DFT results

At the PBEsol level, NaLuPo2 [R-3m, no. 166] (+1.6% uniaxial strain parallel to [11-20]) shows a lowest Γ-point phonon frequency excluding acoustic modes (imaginary reported as negative) of 68.59 cm-1. At the r2SCAN level, Ba4SSe3 [Pmmm, no. 47] shows a lowest Γ-point phonon frequency excluding acoustic modes (imaginary reported as negative) of 56.09 cm-1, a directionally averaged lattice thermal conductivity κL at room temperature of 4.866 W/m-K and an orientation-averaged phonon thermal conductivity at room temperature for isotopically pure material of 4.916 W/m-K. According to HISS, BaSrMg [F-43m, no. 216] has a calculated electronic band gap of 0.0 eV. At the r2SCAN level, ScIn3GaN5 [R3m, no. 160] shows an E_form of -0.5 eV per atom. According to r2SCAN, BaMgAu2Zn2 [P-3m1, no. 164] has a ρ_calc of 8.442 g/cm^3, a mean nearest-neighbour distance of 2.825 Å, an a-axis length of 4.525 Å, a cell parameter along the c axis of 7.612 Å and an average of the 7 shortest interatomic distances from the Zn site of 2.772 Å. At the r2SCAN level, SrLuAgSe3 [Cmcm, no. 63] shows a ρ_calc of 6.698 g/cm^3, a mean nearest-neighbour distance of 2.725 Å, an a-axis length of 4.141 Å, a lattice parameter b of 13.76 Å, a cell parameter along the c axis of 10.57 Å and an average of the 6 shortest interatomic distances from the Lu site of 2.879 Å. At the EAM (force field) level, Pd2Au [Immm, no. 71] shows an energy per atom referenced to the I4/mmm structure of -4.20 meV atom⁻¹. According to PET-OMAD-S (machine-learned potential), CsBC [P-6m2, no. 187] has an E_form of 0.6 eV per atom. According to PBEsol, PdPtF6 [R-3] (-1% uniaxial strain along [0001]) has a density of states within about 0.2 eV of the Fermi energy of 1.168 states/eV per atom, a total energy per atom referenced to zero strain of 0.163 meV atom⁻¹ and a stress along the uniaxial loading direction (positive for tension) of -0.339 GPa. At the PBEsol level, Cd3Mn3Se4Te2 [P3m1, no. 156] (remark: not the ground state) shows an average volume per atom of 28 Å3/atom. According to HSE06, Mg2Ni [C2/m, no. 12] has an average volume per atom of 17 Å3/atom. Measurements on Mg2Ni (P6222) find a volume of 17.25 Å³/atom (diffraction). At the vdW-DF3-opt1 level, InGa2B2As5 [R3m, no. 160] (remark: doubtful: it includes the strain energy of another functional's geometry) shows an E_form of 0.1 eV per atom. According to revTPSS, TaMoCN [Pmn21, no. 31] (remark: doubtful: it includes the strain energy of another functional's geometry) has an E_form of -0.5 eV per atom. At the r2SCAN level, BaB2GeO6 [R-3, no. 148] shows a ρ_calc of 4.636 g/cm^3, a mean nearest-neighbour distance of 1.560 Å, an a-axis length of 4.852 Å, a cell parameter along the c axis of 17.27 Å and an average of the 6 shortest interatomic distances from the Ba site of 2.709 Å. According to AM05, IrNiIn4 [P4/mmm, no. 123] has a calculated electronic band gap of 0.0 eV. At the r2SCAN level, TiSi2C3 [P3m1] (+0.5% biaxial strain in the (10-10) plane) shows a total energy per atom referenced to zero strain of 0.769 meV atom⁻¹ and an avg. in-plane stress (+ = tension) of 2.287 GPa. According to r2SCAN, SrLaPt2P2 [P-3m1, no. 164] has a density of states within about 0.2 eV of the Fermi energy of 0.197 states/eV per atom, an isotropically averaged Drude plasma energy of 3.804 eV, an in-plane Drude plasma frequency of 4.635 eV, a Drude plasma frequency for light polarized along c of 0.662 eV, a product of resistivity and electron mean free path, averaged over directions of 27.11 10⁻¹⁶ Ω m² and an in-plane ρλ product of 18.25 10⁻¹⁶ Ω m². At the PBEsol level, Hg7Se6Te [R3m, no. 160] (at p = 0.5 GPa) shows a lowest Γ-point phonon frequency excluding acoustic modes (imaginary reported as negative) of 13.01 cm-1. At the HSE06+D3 level, IBr3 [P-1, no. 2] (at p = 3 GPa) shows a calculated Eg^dir of 1.878 eV. According to r2SCAN, Heusler TaNi2Al (-0.5% biaxial strain parallel to (001)) has an average volume per atom of 13 Å3/atom. According to SevenNet-0 (machine-learned potential), Mg2Cd5Se2Te5 [R3m, no. 160] has a lowest Γ-point phonon frequency excluding acoustic modes (imaginary reported as negative) of 16.48 cm-1. According to PET-OMAD-S+D3(BJ) (machine-learned potential), ZrS2 [R-3m, no. 166] (at p = 0.5 GPa) has an average volume per atom of 21 Å3/atom. According to PBEsol, CaAu2Si2 [I4/mmm] (on the lattice of CaAu2Ge2) (remark: without LO-TO splitting) has a highest-frequency Γ mode without LO–TO splitting of 359 cm-1. According to HSE06, CaPtWO6 [P312, no. 149] (at the lattice parameters of SrPtWO6) (remark: without LO-TO splitting) has a highest-frequency Γ mode without LO–TO splitting of 769 cm-1. According to HSE06, Mg3Cd2Se5 [I-4m2, no. 119] has a calculated Eg^dir of 2.462 eV. At the PET-OMat-S (machine-learned potential) level, Zn3HfTi2N6 [C2/m] shows an average volume per atom of 11 Å3/atom. According to PET-OMat-S (machine-learned potential), CsLiCdTe2 [I-4m2, no. 119] (remark: without LO-TO splitting) has a highest-frequency Γ mode without LO–TO splitting of 258 cm-1. At the PET-OMat-S+D3(BJ) (machine-learned potential) level, Zr3S2Se4 [R3, no. 146] shows an incompressibility of 40 GPa. According to PET-OMat-S (machine-learned potential), WNi4 [R-3m, no. 166] has an elastic tensor component C44 of 78.75 GPa, a ν (Hill average) of 0.372, an isotropic aggregate VP of 4.974 km/s, a transverse elastic wave velocity in the polycrystal of 2.245 km/s and a Debye temperature (elastic) of 327.8 K. According to r2SCAN, BaCd2Pb3S6 [C2/m] has an average of the 6 shortest interatomic distances from the Cd site of 2.813 Å. According to PBEsol on HSE06 bands + spin-orbit coupling, Y2O2Se [P-3m1, no. 164] has an orientation-averaged electron mobility at room temperature of 48.62 cm²/Vs, a μn (⊥ c, T = 300 K) of 51.68 cm²/Vs, a c-axis component of the electron mobility tensor at room temperature of 42.49 cm²/Vs, a directionally averaged electron mobility in the plane of the applied strain at room temperature of 51.68 cm²/Vs, a mobility of electrons along the normal to the strained plane at room temperature of 42.49 cm²/Vs and an orientation-averaged mobility of holes at room temperature of 31.68 cm²/Vs. At the LDA level, 1T-SnSe2 [P-3m1] (remark: without LO-TO splitting) shows a highest-frequency Γ mode without LO–TO splitting of 243 cm-1.